formula & space group & system & functional & remark & volume [Å³ per atom] & experiment \\
\hline
TiPtGeSi & Pm, monoclinic & - & DFT-PBEsol & - & 15.5 & - \\
vanadium molybdenum germanide VMoGe$_{4}$ & Cmme, orthorhombic & 2/2 superlattice & DFT-HSE06 & - & 14.6 & - \\
SmBiO$_{2}$Br$_{2}$ & P4mm, tetragonal & 1/1 superlattice & r²SCAN+D3(BJ) & - & 20.2 & - \\
NiAs-type ScTe & P6$_{3}$/mmc, hexagonal & - & DFT-PBEsol & - & 24.6 & - \\
RuSiTe$_{4}$ & Pca2$_{1}$, orthorhombic & 2/2 superlattice & BEEF-vdW & - & 25.7 & - \\
intermetallic MoNi$_{3}$Pd$_{4}$ & P$\bar{4}$m2, tetragonal & - & DFT-r2SCAN & - & 13.3 & - \\
scandium cobalt iridium boride Sc$_{2}$Co$_{3}$Ir$_{3}$B$_{4}$ & P6/mmm, hexagonal & 1/1 superlattice & DFT-r2SCAN & doubtful & 11.7 & - \\
iridium germanide IrGe & Pnma, orthorhombic & - & DFT-r2SCAN & - & 15.6 & volume = 15.37 Å³/atom (diffraction) \\
calcium silver gold oxide Ca$_{4}$AgAuO$_{6}$ & C2/m, monoclinic & 2/2 superlattice & SevenNet-l3i5 (machine-learned potential) & - & 14.3 & - \\
francium potassium gold telluride FrKAu$_{2}$Te$_{2}$ & P$\bar{3}$m1, trigonal & - & PET-MAD-S 1.6 (machine-learned potential) & - & 34.5 & - \\
NaAgCdSeS & P3m1, trigonal & 1/1 superlattice & r²SCAN-L & - & 22.8 & - \\
intermetallic Ir$_{2}$Rh$_{4}$Al$_{3}$Ga$_{3}$ & Pmmm, orthorhombic & 2/2 superlattice & DFT-r2SCAN & - & 13.4 & - \\